First-principles data

Q: What does PBE0 give for Tl4Si5O12 in C2/c?
A: The cell volume per atom is 17.4 Å³/atom.
Experimentally, it has a volume of 16.57 Å³/atom (293 K, diffraction).

Task: estimate the DFT (r2SCAN) result for trimolybdenum phosphide (Mo$_3$P) in C2/m.
Answer: cell volume per atom 14.6 Å³/atom
Experiment gives Mo3P (I-42m) a volume of 14.46 Å³/atom (173 K, diffraction).

Task: estimate the r2SCAN+U result for V$_8$In$_7$CoO$_{28}$ in P1.
Answer: cell volume per atom 13.3 Å³/atom

Q: What does hybrid DFT (HSE06) give for SnZnRb$_2$S$_4$ in I$\bar{4}$?
A: The cell volume per atom is 29.0 Å³/atom.

Q: What does DFT (r2SCAN) give for Sb$_{17}$S$_{27}$ in P1?
A: The cell volume per atom is 27.4 Å³/atom.

Q: What does hybrid DFT (HSE06) give for germanium (Ge) in P4$_3$2$_1$2?
A: The cell volume per atom is 20.8 Å³/atom.
As measured, it has a volume of 20.45 Å³/atom (diffraction).

Q: What does r2SCAN+rVV10 give for sodium hexafluoroindate (Na$_3$InF$_6$) in P2$_1$/c?
A: The cell volume per atom is 13.0 Å³/atom.

Task: estimate the r2SCAN+rVV10 result for Bi2MgTe4 in R-3m.
Answer: cell volume per atom 32.6 Å³/atom

Task: estimate the DFT (r2SCAN) result for Lu2Au2Sn in P4/mbm.
Answer: cell volume per atom 22.2 Å³/atom

Task: estimate the DFT (r2SCAN) result for Sn$_2$AuPd in P$\bar{3}$m1.
Answer: cell volume per atom 21.3 Å³/atom

Q: What does DFT (r2SCAN) give for η-Co$_2$W$_4$C?
A: The cell volume per atom is 12.7 Å³/atom.

Task: estimate the DFT (r2SCAN) result for BiCuOS in P4/nmm.
Answer: cell volume per atom 16.1 Å³/atom

Q: What does DFT (r2SCAN) give for AlPtNd in Pnma?
A: The cell volume per atom is 20.9 Å³/atom.

Task: estimate the hybrid DFT (HSE06) result for WMgSrBaO$_6$ in F$\bar{4}$3m.
Answer: cell volume per atom 12.8 Å³/atom

Task: estimate the DFT (r2SCAN) result for Ra3MoN4 in Pbca.
Answer: cell volume per atom 23.1 Å³/atom

Task: estimate the DFT (r2SCAN) result for rock-salt RbF in Fm-3m.
Answer: cell volume per atom 22.4 Å³/atom
As measured, it has a volume of 22.43 Å³/atom (diffraction).

Q: What does DFT (r2SCAN) give for Ba$_7$SnB$_6$O$_{18}$ in R$\bar{3}$?
A: The cell volume per atom is 14.9 Å³/atom.
Measurements on it find a volume of 14.82 Å³/atom (293 K, diffraction).

Q: What does DFT (PBEsol) give for SnTiSb in Fddd?
A: The cell volume per atom is 21.1 Å³/atom.
Experiment gives it a volume of 21.56 Å³/atom (diffraction).

Task: estimate the DFT (r2SCAN) result for GaHg$_2$AgSe$_4$ in I$\bar{4}$2m.
Answer: cell volume per atom 27.1 Å³/atom

Q: What does r2SCAN+rVV10 give for Nb$_4$Sr$_5$O$_{15}$ in P$\bar{3}$m1?
A: The cell volume per atom is 13.2 Å³/atom.
Experiment gives Nb4Sr5O15 (P-3c1) a volume of 13.30 Å³/atom (293 K, diffraction).

Q: What does DFT (r2SCAN) give for Li3Pd3Tl2 in R3m?
A: The cell volume per atom is 16.4 Å³/atom.

Q: What does DFT (r2SCAN) give for Pb$_3$CuCa in Cmmm?
A: The cell volume per atom is 28.2 Å³/atom.

Q: What does r2SCAN+U give for Co$_5$Fe$_3$P$_6$O$_{24}$ in P$\bar{1}$?
A: The cell volume per atom is 10.8 Å³/atom.

Q: What does DFT (r2SCAN) give for Ga$_8$Co$_2$Mn in I4/mmm?
A: The cell volume per atom is 16.0 Å³/atom.

Task: estimate the r2SCANh result for Cu8SnGe7O8N8 in Cm.
Answer: cell volume per atom 13.5 Å³/atom

Q: What does r2SCAN+rVV10 give for Nd7Se8 in Fm-3m?
A: The cell volume per atom is 27.7 Å³/atom.

Q: What does DFT (r2SCAN) give for scandium trialuminide (ScAl$_3$) in R$\bar{3}$m?
A: The cell volume per atom is 17.1 Å³/atom.

Q: What does hybrid DFT (HSE06) give for SrP$_2$ in P2$_1$/c?
A: The cell volume per atom is 24.4 Å³/atom.

Task: estimate the hybrid DFT (HSE06) result for In$_7$Ag$_{16}$LuB$_8$S$_{32}$ in I$\bar{4}$.
Answer: cell volume per atom 20.4 Å³/atom

Q: What does hybrid DFT (HSE06) give for trimanganese tellurate (Mn$_3$TeO$_6$) in R$\bar{3}$?
A: The cell volume per atom is 12.1 Å³/atom.
When Mn3TeO6 (R-3) is measured, the volume is 12.11 Å³/atom (293 K, diffraction).

Task: estimate the DFT (r2SCAN) result for Ga$_2$Cu$_3$Dy in P6/mmm.
Answer: cell volume per atom 15.6 Å³/atom

Task: estimate the rev-vdW-DF2 result for Ga$_7$YSe$_{20}$ in Cm.
Answer: cell volume per atom 25.6 Å³/atom